Simulation summary

* orthorhombic WMoC2 (space group Pmm2, #25): MS2 calculated energy band gap 0.00 eV; vs experimental value: WMoC2 (hexagonal, P-6m2): band gap 0 eV (a metal, no gap)
* tetragonal ZrTiO4 (space group I-4m2, #119): GLLB-SC calculated energy band gap 4.32 eV; vs experimental value: ZrTiO4 (alloy, Pbcn): band gap 3.65 eV (diffuse reflectance at room temperature)
* YCl (space group R-3m): vdW-DF-C09 calculated energy band gap 0.00 eV
* wolframite-type ScNbO4 (space group P2/c): GW (G0W0@PBE) calculated energy band gap 5.19 eV; vs experimental value: band gap 4.8 eV (monoclinic wolframite-type, powder, UV-vis diffuse reflectance)